Crystal & Space group & System & experiment & Method & Remark & Theoretical smallest direct gap [eV] \\
\hline
AlB3As4 & P-43m & - & - & mBJ & - & 1.311 \\
MgZnO2 & Pm & -2.25% biaxial strain in the (001) plane & MgZnO2 (alloy, P63mc): band gap = 4.5 eV (film) & DFT-LDA & - & 1.811 \\
antifluorite potassium sulfide & - & - & - & HSE06 hybrid DFT & - & 3.365 \\
rhombohedral InGa$_2$AlO$_6$ & R3 & - & - & DFT (PBEsol) & - & 2.704 \\
Pb7S4Se3 & R-3m & - & - & HSE03 & - & 0.587 \\
GaAl3O6 & R3 & +4.5% uniaxial strain along [0001], other dimensions held & GaAl3O6 (alloy, R-3c): band gap = 7.88 eV (film, XPS energy-loss onset) & DFT (PBEsol) & - & 4.278 \\
monoclinic PbGeSiO$_6$ & P2 & - & - & HSE06@PBE & - & 3.365 \\
orthorhombic InAlPSb & Pmm2 & +0.75% uniaxial strain parallel to [100] & - & DFT (PBE) & - & 0.371 \\
RbF & Fm-3m & +2% uniaxial strain along [110], other dimensions held & unstrained RbF (Fm-3m): band gap = 10.4 eV & HSE06 hybrid DFT & - & 8.165 \\
rhombohedral Sc$_5$AlN$_6$ & R3 & in the Ga$_5$AlN$_6$ lattice & - & r2SCAN meta-GGA & - & 3.707 \\
SCl & Aea2 & - & - & r2SCAN+rVV10 & - & 2.893 \\
cubic tin disulfide (SnS$_2$) & Fd-3m & - & SnS2 (CdI2 type (C6), P-3m1): smallest direct gap = 2.88 eV (direct transition, optical absorption) & HSE06 hybrid DFT & - & 2.071 \\
PbFCl & F-43m & on the lattice of BaFCl & unstrained PbFCl (P4/nmm): optical gap = 4.59 eV (single crystal, transmission edge) & DFT-LDA & - & 3.829 \\
tetragonal VNbO$_4$ & I4$_1$md & spins antiparallel between neighbouring (001) planes & - & r2SCAN meta-GGA & - & 0.464 \\
LiOH & R3m & -1.5% uniaxial strain along [0001] & - & GW (G0W0 from PBE) & - & 7.775 \\
rhombohedral ordered Cs$_{0.5}$K$_{0.5}$Cl & R-3m & - & - & GW (G0W0 from PBE) & - & 7.670 \\
cubic lead hafnate & Pm-3m & - & PbHfO3 (perovskite, Pbam): band gap = 3.4 eV (optical measurement) & SCAN & - & 2.804 \\
CaCl2-type calcium bromide & - & - & - & GW (G0W0 from PBE) & - & 6.838 \\
hexagonal K$_6$ZnSe$_4$ & P6$_3$mc & - & - & r2SCAN meta-GGA & - & 2.110 \\
Hf2SeSF4 & P4/mmm & - & - & HSE06@PBE & - & 2.285 \\
trigonal Ga$_3$PAsSb & P3m1 & - & - & r2SCAN meta-GGA & doubtful: the gap is so narrow that the bands may be crossed or inverted & 0.066 \\
monoclinic ordered Sn$_{0.5}$Si$_{0.5}$O$_2$ & P2 & -4.5% uniaxial strain parallel to [010] & - & PBE0@PBE & - & 4.659 \\
alpha-silicon nitride & - & +1% (0001) biaxial strain & unstrained Si3N4 (P31c): optical gap = 5.6 eV (powder, diffuse reflectance edge) & DFT (PBE) & - & 4.522 \\
monoclinic silver(II) oxide & - & (001) plane strained biaxially by +1.6%, remaining dimensions unchanged & - & HSE06@PBE & doubtful: the step to a band edge, which was taken from another method's bands, may not hold here & 0.690 \\
trigonal In$_2$AlAs$_2$Sb & P3m1 & under an applied pressure of 6 GPa & - & PBE0 & - & 1.098 \\
HfSiC2 & P3m1 & +3% biaxial strain in the (0001) plane, other dimensions held & - & WC & - & 0.931 \\
orthorhombic ordered PbS$_{0.5}$Se$_{0.5}$ & Amm2 & - & PbS0.5Se0.5 (alloy, Fm-3m): band gap = 0.33 eV (300 K) & rev-vdW-DF2 & - & 0.886 \\
tetragonal ZnCdSnO$_3$ & P4mm & - & - & HSEsol & - & 1.433 \\
Y2Hf2O7 & C2/m & - & - & r2SCAN meta-GGA & - & 5.057 \\
AgAuF4 & I4/mcm & +2% biaxial strain in the (001) plane & - & PBE0@PBE & - & 3.951 \\
monoclinic Sc$_2$InAlN$_4$ & P2/m & -1.5% (001) biaxial strain & - & DFT-LDA & - & 1.286 \\
gallium phosphide (GaP) & - & - & smallest direct gap = 2.78 eV (E0 end point of the alloy series) & DFT (PBEsol) & - & 1.810 \\